Simulation summary

With r2SCAN, we obtain for LaGaH6 in R-3m a crystal density of 4.715 g/cm3, a mean nearest-neighbour distance of 1.811 Å, a lattice parameter a of 4.566 Å, a unit-cell parameter c of 12.56 Å and a mean Ga-site bond distance (CN = 6) of 1.709 Å.
With HSE06, we obtain for InAl5As3Bi3 in P3m1 a calculated lowest direct band-gap energy E_dir of 0.212 eV.
Calculations on LaPtPdIn in P6_3mc with PBEsol+DMFT yield a largest local d moment surviving at long times in the paramagnet of 0.008 μ_B, a largest instantaneous d-shell moment m_inst of 0.710 μ_B and a ratio of the quasiparticle effective mass to the band mass of 1.004.
With r2SCAN, we obtain for ZrTa3Si3Ge in Pm a density of states N(E) averaged over approximately EF ± 0.2 eV of 0.489 states/eV per atom.
Calculations on ZrCrAs in Pnma with r2SCAN yield a calculated E_gap of 0.0 eV.
With TM, we obtain for CoAg6Al in P4/mmm (+0.75% biaxial strain in the (001) plane) a density of states N(E) averaged over approximately EF ± 0.4 eV of 0.392 states/eV per atom and a max. atomic spin moment ms of 1.841 μ_B.
With PBEsol+D3(BJ), we obtain for alpha-PbO2-type GeO2 ((010) in-plane biaxial strain of -3%) a total energy per atom referenced to zero strain of 25.34 meV/atom and a mean in-plane stress σ∥ (positive = tensile) of -14.89 GPa.
With MS1, we obtain for NaMoIn2F6 in Fm-3m (remark: doubtful) an orientationally averaged effective hole mass (harmonic average) of 8.207 mₑ.
With r2SCAN, we obtain for Au4Zn2Al in I4/mmm ((001) in-plane biaxial strain of +0.8%) a density of states N(E) averaged over approximately EF ± 0.2 eV of 0.277 states/eV per atom and a mean in-plane stress σ∥ (positive = tensile) of 0.493 GPa.
Calculations on Ta3W2Mo3 in Immm (+2.4% uniaxial strain along [010], other dimensions held) with OFR2 yield a calculated E_gap of 0.0 eV.
With TASK, we obtain for BaTiAs2O8 in P-3 a calculated lowest direct band-gap energy E_dir of 3.792 eV.
Calculations on Se in R-3m with rVV10 yield an average volume per atom of 27 Å³ per atom. Measurements on Se (P21/c) find a volume of 30.13 Å³/atom (diffraction).
With PET-MAD-S 1.6 (machine-learned potential), we obtain for ScZrP2 in R-3m (-2.4% axial strain in the [0001] direction) an average volume per atom of 19 Å³ per atom.
Calculations on LiMgPdPb in F-43m with HSE06 (remark: without LO-TO splitting) yield an ω_max(Γ) of 318 cm⁻¹.
With optPBE-vdW, we obtain for Ag3Cd in Pm-3m (on the lattice of Ag3In) (remark: doubtful) an average band velocity magnitude at EF of 12.26 10⁵ m/s.
With SevenNet-l3i5 (machine-learned potential), we obtain for ZrScRu7 in Cm an average volume per atom of 16 Å³ per atom.
With Stillinger-Weber (force field), we obtain for ordered Zn0.4Cd0.6Se0.6Te0.4 in R3m a bulk modulus of 53 GPa.
With BEEF-vdW, we obtain for ordered Hf0.75Ti0.25S0.5Se1.5 in C2/m (remark: doubtful: the gap is so narrow that the bands may be crossed or inverted) a calculated lowest direct band-gap energy E_dir of 0.132 eV.
Calculations on ordered Ga0.625Al0.375Se0.875S0.125 in P3m1 (under 0.5 GPa) with HSE06+D3 yield a volume change of -2.303 %.
Calculations on SrPb2Te3 in P-3m1 with vdW-DF2 yield a minimum optical phonon frequency ω_min at the Γ point (imaginary modes negative) of 37.26 cm⁻¹.
With HSE06+D3(BJ), we obtain for C12Cl8N4Se2 in C2/m (remark: doubtful) an effective mass of electrons of 7.88 mₑ.
Calculations on AgInSnTe4 in I-4 with r2SCAN yield an average volume per atom of 35 Å³ per atom.
Calculations on Ir3CuAl3 in R3m with OFR2 yield a calculated E_gap of 0.0 eV.
Calculations on La4In5Se13 in Pbam with r2SCAN+D4 yield a ΔHf of -1.4 eV/atom.
Calculations on CuLi2IrH6 in P-3m1 with LDA yield a minimum optical phonon frequency ω_min at the Γ point (imaginary modes negative) of -67.81 cm⁻¹.
With PBEsol, we obtain for GaAl5As6 in Pmm2 (at 0.5 GPa) (remark: without LO-TO splitting) an ω_max(Γ) of 380 cm⁻¹.
Calculations on CeScNi2Bi2 in P-4m2 with PET-OMat-S (machine-learned potential) (remark: without LO-TO splitting) yield an ω_max(Γ) of 178 cm⁻¹.
With r2SCAN, we obtain for MgCoPt2B in P4/mmm (constrained to the MgCoNi2B lattice) a polycrystalline shear wave velocity of 3.055 km/s and an elastic-constant Debye temperature TD of 458.3 K.
Calculations on WCoNi6 in Fmmm with PET-OMat-S (machine-learned potential) yield a ΔHf of 0.0 eV/atom.
With PBEsol, we obtain for ordered Cs0.5Na0.5CdSb in P-3m1 a bulk modulus of 27 GPa.
Calculations on weberite-type La3NbO7 in Pnma ((100) in-plane biaxial strain of +1.2%) with r2SCAN+SOC (remark: doubtful) yield an effective mass of electrons of 1.56 mₑ.
Calculations on Ga2Se2S in Cm (constrained to the Sb2Se2S lattice) with sX-LDA (remark: doubtful: a control may not isolate what it is meant to, or may not be quite as described) yield an effective mass of electrons of 0.11 mₑ.